DFT results

compound; space group; system; observed; theory; remark; result
TiW2; I4/mmm; -; -; PBE; -; "N(E) within ~0.2 eV of EF 0.958 states/eV per atom; Fermi-surface average of vF 4.292 10⁵ m/s; isotropically averaged Drude plasma energy 6.139 eV; Drude plasma frequency for light polarized in the basal plane 6.842 eV; ωp ∥ c 4.410 eV; ρ × λ (directional average) 6.890 10⁻¹⁶ Ω m²"
zinc-blende BP; F-43m; -0.75% biaxial strain in the (110) plane; unstrained BP (F-43m): volume = 11.68 Å³/atom (diffraction); PET-OMAD-S (machine-learned potential); -; V/N 11 A^3/atom
marcasite-type OsSb2; -; -; band gap = 0.2 eV; PBE; -; calculated VBM–CBM gap 0.4 eV
AlB2-type TaB2; P6/mmm; -; volume = 8.98 Å³/atom (diffraction); PBEsol; -; V/N 9 A^3/atom
Ti3Ta3Al2; R32; -; -; EAM (force field); without LO-TO splitting; top zone-centre optical mode 313 cm^-1
MgAgAs-type HfNiSn; -; at 4 GPa; HfNiSn (F-43m) at ambient pressure: volume = 18.76 Å³/atom (diffraction); PBEsol; -; V/N 18 A^3/atom
elpasolite Cs2AgBiCl6; -; at 2 GPa; -; LDA; -; hole conductivity effective mass (directional harmonic mean) 0.348 m_0
TaNbC; P3m1; -; -; PBE; doubtful; Fermi-surface average of vF 3.249 10⁵ m/s